Task: estimate the r2SCAN+rVV10 result for Ge2Te2Se in Cmc21.
Answer: ρ 6.07 g/cm3, energy relative to competing phases 77 meV per atom, cohesive energy 3.20 eV per atom and total density of states (TDOS) at E_F 0.45 per eV per atom

Q: What does r2SCAN+rVV10 give for the (0001) surface of InSnS3 in P-31m?
A: The specific surface energy is 0.12 J/m².

Task: estimate the r²SCAN result for the (100) surface of Y8Ni8CuBi7 in F-43m (no spin).
Answer: specific surface energy 1.11 J/m²

Task: estimate the HSE result for Ca7MnO16V8 in C2, #5.
Answer: theoretical VBM–CBM gap 3.06 eV

Q: What does r²SCAN give for the (101) surface of Ti5NbC4 in C2/m?
A: The work function is 4.11 eV.

Task: estimate the HSE result for In5O12Y3 in Ia-3d, #230.
Answer: theoretical VBM–CBM gap 3.51 eV

Task: estimate the HSE result for La2O9W2 in P-1, #2.
Answer: theoretical smallest direct band-gap energy E_g,dir 4.63 eV, ρ 7.44 g/cm3 and energy relative to competing phases -5 meV per atom

Q: What does r²SCAN give for the (001) surface of TmFe2Al in Pmma?
A: The adsorption energy of intact H2O (r²SCAN) is -0.85 eV.

Task: estimate the r2SCAN+rVV10 result for Pb31VSe32 in I4/mmm.
Answer: mean atomic volume 28.6 Å3/atom

Task: estimate the r2SCANh result for La7O48Sb8Ti8Y in P312, #149.
Answer: total magnetic moment per atom 0.00 μB per atom

Task: estimate the r²SCAN result for Er3GeN2 in P63/mmc (remark: 4f moments left out).
Answer: total magnetic moment per atom 0.00 μB per atom

Task: estimate the r²SCAN result for Mn2GeO4 in Pnma.
Answer: bulk modulus K 122 GPa
As measured, it has a bulk modulus of 123 GPa (olivine, powder, 300 K, high-pressure synchrotron x-ray diffraction).